According to r2SCAN, Cr3PdN (Pm-3m, #221) has a lattice constant a of 3.806 Å, a density of 8.327 g/cm³, a mean distance to the nearest neighbour of 2.061 Å and a mean distance from Pd to its 12 nearest neighbours of 2.691 Å. In the lab, Cr3PdN (Pm-3m) shows a = 3.889 Å (experimental column of Table 9.1).
At the r2SCAN level, zinc-blende mercury selenide (F-43m, #216) (uniaxially strained by -1% along [111]) shows a lattice constant a of 6.176 Å, a density of 7.882 g/cm³, a mean distance to the nearest neighbour of 2.674 Å, a shortest distance from Hg to its first shell of neighbours of 2.674 Å, a longest distance from Hg to its first shell of neighbours of 2.675 Å and a mean transverse strain of 0.321 %. In the lab, unstrained HgSe (tiemannite, F-43m) shows a = 6.085 Å (synthetic, X-ray diffraction) and a density of 8.266 g/cm³.
At the HSE06+D3 level, PtSe2O8 (C2/m, #12) (remark: doubtful: two programs disagree under rVV10) shows a lattice constant a of 9.794 Å.
According to HSE06, AgZn2GaSe4 (I-42m, #121) (uniaxially strained by -1.2% along [110]) has a lattice constant a of 5.817 Å, a lattice constant c of 11.35 Å, a density of 5.400 g/cm³, a mean distance to the nearest neighbour of 2.458 Å, a shortest distance from Zn to its first shell of neighbours of 2.475 Å and a longest distance from Zn to its first shell of neighbours of 2.482 Å. Measurements on unstrained AgZn2GaSe4 (I-42m) find a = 5.724, c = 11.337 Å (polycrystal, powder X-ray diffraction).
According to r2SCAN, SbTe5 (P2/m) (+2% biaxial strain in the (001) plane) has a lattice constant a of 5.959 Å, a lattice constant b of 4.366 Å, a lattice constant c of 7.811 Å, a density of 6.223 g/cm³, a mean distance to the nearest neighbour of 2.988 Å and a shortest distance from Sb to its first shell of neighbours of 3.086 Å.
According to r2SCAN, hafnium lead carbide MAX phase ((0001) biaxial strain, ε = +1.5%) has a lattice constant a of 3.421 Å, a lattice constant c of 14.47 Å, a density of 13.05 g/cm³, a mean distance to the nearest neighbour of 2.510 Å, a shortest distance from C to its first shell of neighbours of 2.300 Å and a longest distance from C to its first shell of neighbours of 2.300 Å. Experimentally, unstrained Hf2PbC (P63/mmc) has a = 3.358 Å (powder).
At the r2SCAN level, YSc2In2N5 (R-3m, #166) shows a lattice constant a of 3.313 Å, a lattice constant c of 39.68 Å, a density of 6.321 g/cm³, a mean distance to the nearest neighbour of 2.313 Å, a shortest distance from Sc to its first shell of neighbours of 2.276 Å and a longest distance from Sc to its first shell of neighbours of 2.305 Å.
At the PBEsol level, Sc2TiCo3 (P2/m, #10) shows a lattice constant a of 4.306 Å, a lattice constant b of 3.006 Å, a lattice constant c of 6.809 Å, a density of 6.246 g/cm³, a mean distance to the nearest neighbour of 2.559 Å and a mean distance from Sc to its 14 nearest neighbours of 2.821 Å.
According to PBEsol, VCrIr3Mn3 (P-6m2, #187) has a lattice constant a of 5.246 Å, a lattice constant c of 4.116 Å, a density of 14.29 g/cm³, a mean distance to the nearest neighbour of 2.535 Å, a shortest distance from Cr to its first shell of neighbours of 2.514 Å and a longest distance from Cr to its first shell of neighbours of 2.623 Å.
According to r2SCAN, strontium carbonate (SrCO3) (R3m, #160) has a lattice constant a of 5.132 Å, a lattice constant c of 8.418 Å, a density of 3.830 g/cm³, a mean distance to the nearest neighbour of 1.539 Å, a shortest distance from Sr to its first shell of neighbours of 2.555 Å and a longest distance from Sr to its first shell of neighbours of 2.720 Å. When SrCO3 (Pnma) is measured, the density is 3.7 g/cm³ (288 to 298 K).
At the r2SCAN level, paramontroseite vanadium dioxide (Pnma, #62) ((001) biaxial strain, ε = -2%) shows a lattice constant a of 9.095 Å, a lattice constant b of 2.778 Å, a lattice constant c of 4.892 Å, a density of 4.456 g/cm³, a mean distance to the nearest neighbour of 1.839 Å and a shortest distance from V to its first shell of neighbours of 1.829 Å. In experiments on VO2 (Pnma), a = 9.446 Å (quoted from Muller and Joubert, on the paper's own axes). In experiments on unstrained VO2 (paramontroseite, orthorhombic, Pnma), the density is 4 g/cm³.
At the r2SCAN level, K2FeGeTe4 (I-42m, #121) (uniaxially strained by -0.5% along [001]) shows a lattice constant a of 8.601 Å, a lattice constant c of 7.086 Å, a density of 4.543 g/cm³, a mean distance to the nearest neighbour of 2.864 Å, a shortest distance from Ge to its first shell of neighbours of 2.650 Å and a longest distance from Ge to its first shell of neighbours of 2.650 Å.
According to r2SCAN+D3(BJ), TiMoSSe3 (P3m1, #156) ((0001) biaxial strain, ε = -0.8%) has a lattice constant a of 3.324 Å, a lattice constant c of 12.69 Å, a density of 5.642 g/cm³, a mean distance to the nearest neighbour of 2.490 Å, a shortest distance from Se to its first shell of neighbours of 2.528 Å and a longest distance from Se to its first shell of neighbours of 2.553 Å.
At the r2SCAN level, Hg3Zn5S5Se3 (P3m1, #156) ((0001) biaxial strain, ε = -1.2%) shows a lattice constant a of 3.941 Å, a lattice constant c of 26.92 Å, a density of 6.080 g/cm³, a mean distance to the nearest neighbour of 2.406 Å, a shortest distance from Se to its first shell of neighbours of 2.432 Å and a longest distance from Se to its first shell of neighbours of 2.622 Å.
According to HSE06, Ge3Si7 (Imm2, #44) (uniaxially strained by +1% along [010]) has a lattice constant a of 3.891 Å, a lattice constant b of 3.934 Å, a lattice constant c of 27.44 Å, a density of 3.277 g/cm³, a mean distance to the nearest neighbour of 2.379 Å and a shortest distance from Ge to its first shell of neighbours of 2.396 Å.
At the HSE06 level, yttrium orthoaluminate (YAlO3) (R-3c, #167) ((0001) biaxial strain, ε = +2.4%) shows a lattice constant a of 5.379 Å, a lattice constant c of 12.48 Å, a density of 5.221 g/cm³, a mean distance to the nearest neighbour of 1.986 Å, a shortest distance from Al to its first shell of neighbours of 1.917 Å and a longest distance from Al to its first shell of neighbours of 1.917 Å. When unstrained YAlO3 (perovskite, Pnma) is measured, the density is 5.35 g/cm³ (from unit-cell volume).
At the r2SCAN level, Ca4S3Se (P4/mmm, #123) shows a lattice constant a of 4.079 Å, a lattice constant c of 11.53 Å, a density of 2.905 g/cm³ and a mean distance to the nearest neighbour of 2.850 Å.
According to r2SCAN, CdHg2ZnTe4 (Pmm2, #25) has a lattice constant a of 4.560 Å, a lattice constant b of 9.142 Å, a lattice constant c of 6.440 Å, a density of 6.739 g/cm³ and a mean distance to the nearest neighbour of 2.744 Å.
At the PBEsol level, HgSnS (P3m1, #156) shows a lattice constant a of 4.008 Å, a lattice constant c of 5.306 Å, a density of 7.906 g/cm³, a mean distance to the nearest neighbour of 2.807 Å and a mean distance from Sn to its 6 nearest neighbours of 2.888 Å.
At the r2SCAN level, AgC2N3 (Pnma) shows a lattice constant a of 16.07 Å, a lattice constant b of 3.536 Å, a lattice constant c of 6.207 Å, a density of 3.275 g/cm³, a mean distance to the nearest neighbour of 1.338 Å and a shortest distance from C to its first shell of neighbours of 1.167 Å. As measured, AgC2N3 (Pnma) has a = 16.133, b = 3.612, c = 5.983 Å (diffraction, on the paper's own axes).
According to r2SCAN, SrMgPdSi2 (F222, #22) has a lattice constant a of 6.035 Å, a lattice constant b of 6.039 Å, a lattice constant c of 10.85 Å, a density of 4.611 g/cm³, a mean distance to the nearest neighbour of 2.648 Å and a mean distance from Pd to its 4 nearest neighbours of 2.623 Å.
At the r2SCAN+D3(BJ) level, 1T-silicon ditelluride (P-3m1, #164) (uniaxially strained by -1% along [11-20]) shows a lattice constant a of 3.788 Å, a lattice constant c of 6.741 Å, a density of 5.662 g/cm³, a mean distance to the nearest neighbour of 2.703 Å, a shortest distance from Si to its first shell of neighbours of 2.703 Å and a longest distance from Si to its first shell of neighbours of 2.715 Å. In experiments on unstrained SiTe2 (phase not stated), the density is 4.39 g/cm³.
At the r2SCAN level, MgZnSSe (R3m, #160) (pressure: 0.5 GPa) shows a lattice constant a of 3.991 Å, a lattice constant c of 39.27 Å, a density of 3.691 g/cm³, a mean distance to the nearest neighbour of 2.411 Å, a shortest distance from Zn to its first shell of neighbours of 2.331 Å and a longest distance from Zn to its first shell of neighbours of 2.451 Å.
According to HSE06+D3, Mg2Al2Te4Se (P-3m1) (+1% uniaxial strain along [1-100]) (remark: doubtful: the cell may not be fully relaxed) has a lattice constant a of 4.156 Å, a lattice constant c of 17.19 Å, a density of 4.502 g/cm³, a mean distance to the nearest neighbour of 2.648 Å and a mean transverse strain of -0.504 %.
According to HSE06, MgTiN2 (R-3m, #166) (pressure: 3 GPa) has a lattice constant a of 2.986 Å, a lattice constant c of 14.83 Å, a density of 4.361 g/cm³, a mean distance to the nearest neighbour of 2.092 Å, a shortest distance from N to its first shell of neighbours of 2.062 Å and a longest distance from N to its first shell of neighbours of 2.183 Å.
At the HSE06 level, rock-salt barium oxide (Fm-3m, #225) shows a lattice constant a of 5.529 Å, a density of 6.027 g/cm³, a mean distance to the nearest neighbour of 2.764 Å, a shortest distance from O to its first shell of neighbours of 2.764 Å and a longest distance from O to its first shell of neighbours of 2.764 Å. In the lab, it shows a = 5.5 Å (fcc) and a density of 5.992 g/cm³.
According to r2SCAN, Ba2CdTeO6 (R-3, #148) has a lattice constant a of 5.926 Å, a lattice constant c of 14.47 Å, a density of 6.910 g/cm³, a mean distance to the nearest neighbour of 2.148 Å, a shortest distance from Ba to its first shell of neighbours of 2.847 Å and a longest distance from Ba to its first shell of neighbours of 3.088 Å.
At the HSE06 level, RaAuSeF (P4/nmm, #129) ((110) biaxial strain, ε = -1.5%) shows a lattice constant a of 4.481 Å, a lattice constant c of 9.288 Å, a density of 9.283 g/cm³, a mean distance to the nearest neighbour of 2.742 Å, a shortest distance from Ra to its first shell of neighbours of 2.726 Å and a longest distance from Ra to its first shell of neighbours of 2.726 Å.
At the r2SCAN level, Sc2SSe2 (Immm, #71) shows a lattice constant a of 3.738 Å, a lattice constant b of 5.402 Å, a lattice constant c of 11.53 Å, a density of 3.994 g/cm³, a mean distance to the nearest neighbour of 2.633 Å and a shortest distance from S to its first shell of neighbours of 2.602 Å.
According to r2SCAN, InGa4As2Sb3 (Imm2) (-1% biaxial strain in the (001) plane) has a lattice constant a of 4.219 Å, a lattice constant b of 21.14 Å, a lattice constant c of 6.090 Å, a density of 5.556 g/cm³, a mean distance to the nearest neighbour of 2.536 Å and a shortest distance from As to its first shell of neighbours of 2.451 Å.
At the r2SCAN level, Ba2InO3Br (P4/nmm) (-1% biaxial strain in the (001) plane) shows a lattice constant a of 4.218 Å, a lattice constant c of 15.80 Å, a density of 6.112 g/cm³, a mean distance to the nearest neighbour of 2.432 Å, a shortest distance from In to its first shell of neighbours of 2.093 Å and a longest distance from In to its first shell of neighbours of 2.140 Å.
At the r2SCAN level, aluminum nitride (AlN) (P42/mnm, #136) (uniaxially strained by +3% along [110]) shows a lattice constant a of 5.352 Å, a lattice constant c of 3.076 Å, a density of 3.092 g/cm³, a mean distance to the nearest neighbour of 1.870 Å, a shortest distance from N to its first shell of neighbours of 1.860 Å and a longest distance from N to its first shell of neighbours of 1.926 Å. Measurements on unstrained AlN (point group 6mm, P63mc) find a density of 3.26 g/cm³.